Calculated properties

## InCd in P4/mmm
PBEsol, quasi-harmonic to first order results
PBEsol coefficient of linear thermal expansion (CLTE) at 300 K, averaged over the three axes: 35.4 ×10⁻⁶ K⁻¹
PBEsol Grüneisen parameter γ at 300 K: 2.75
PBEsol thermal pressure coefficient at 300 K: 4.87 MPa/K

## SnGa2O4 in Ama2, NM calculation
r²SCAN results
ΔEf: -1.78 eV/atom

## beta-VO5P
r²SCAN+rVV10 results
atomic volume: 11.6 Å^3/atom
experiment: volume = 11.87 Å³/atom (diffraction)

## TcYB2 in Pnma
r²SCAN results
atomic volume: 12.6 Å^3/atom

## Cd2PdSr in Cmcm
GGA-PBEsol results
calculated electronic band gap: 0.00 eV

## ZrSF in Pmmn
r²SCAN+rVV10, from the optical spectrum results
conduction-electron plasma energy: 4.18 eV

## Heusler AlTiPd2 in Fm-3m
r²SCAN results
atomic volume: 15.0 Å^3/atom

## Nb2O5 in C2
HSE06 results
calculated smallest valence-to-conduction band separation at the same k-point: 3.90 eV
ρ_calc: 4.62 g/cm3
experiment: Nb2O5 (orthorhombic, Pbam): band gap = 3.5 eV; Nb2O5 (phase not stated): density = 4.47 g/cm³ (theoretical (fully dense))

## Cs3AuTe2 in C2/c
r²SCAN+rVV10 results
ΔEf: -1.02 eV/atom

## B2 TlTb
PBEsol, at 300 K with vibrations results
V(300 K) from PBEsol including phonons: 26.51 Å^3/atom
experiment: volume = 26.58 Å³/atom (diffraction)

## VCuLi2S4 in P-42m
r²SCAN results
net spin moment: 0.00 μ_B/atom

## PdNbSi in Pnma
r²SCAN+rVV10 results
bandwidth of hyperbolic dispersion: 0.00 eV
C*: 3
L*: 78
colour coordinate a*: -2
CIE 1976 colour parameter b*: 2
lowest principal plasma energy: 2.72 eV